Calculated properties

[HSE06@PBE] AlB2N3 (Fmm2): computed band gap Eg = 4.13 eV
[GFN1-xTB (tight binding)] tungsten disulphide (WS2) (P6_3/mmc), +1.5% equibiaxial strain in (0001): volume = 17.5 Å³ per atom; vs experimental value: unstrained WS2 (P63/mmc): volume 17.68 Å³/atom (diffraction)
[PBE+D3(BJ)] zirconium(III) chloride (ZrCl3) (P6_3/mcm), (11-20) plane strained biaxially by +2%, remaining dimensions unchanged: energy relative to the unstrained structure = 3.480 meV/atom, average in-plane stress (tensile positive) = 1.152 GPa
[PBE] layered lithium niobite, -0.5% equibiaxial strain in (0001): volume = 9.6 Å³ per atom; vs experimental value: unstrained LiNbO2 (P63/mmc): volume 9.66 Å³/atom (diffraction)
[PBEsol+U] CdCo2SnO6 (R3): average electron effective mass = 2.11 m_e
[LDA] ordered GaSe0.25S0.75 (P3m1): computed lowest direct bandgap = 1.340 eV
[r2SCAN] SiTi (Fm-3m) (remark: without LO-TO splitting): highest Γ-point phonon frequency = 399 cm-1
[optB88-vdW] NbWS2Se2 (P-6m2), -1% equibiaxial strain in (0001): mean density of states in a window of roughly ±0.2 eV centred on EF = 0.505 states/eV per atom, energy relative to the unstrained structure = 2.999 meV/atom, average in-plane stress (tensile positive) = -2.401 GPa
[PBEsol] AuSn2 (Fm-3m): mean density of states in a window of roughly ±0.2 eV centred on EF = 0.542 states/eV per atom
[PET-MAD-S 1.6 (machine-learned potential)] MoSi2-type Ti2Zn (I4/mmm) (remark: doubtful: it relaxed to a cell whose proportions differ from the given one's by over 8%): elastic tensor component C44 = 104.3 GPa, Poisson's ratio (Voigt–Reuss–Hill average) = 0.304, longitudinal wave velocity of the polycrystalline aggregate = 5.587 km s⁻¹, polycrystalline transverse sound velocity = 2.962 km s⁻¹, Debye temperature ΘD from the average sound velocity = 390.0 K
[HSE06@PBE] ordered MoS1.5Te0.5 (P3m1): computed lowest direct bandgap = 1.493 eV
[GW (G0W0@PBEsol)] InGa3TeSe3 (P3m1), under +3.6% shear between [1-100] and [11-20]: computed band gap Eg = 0.75 eV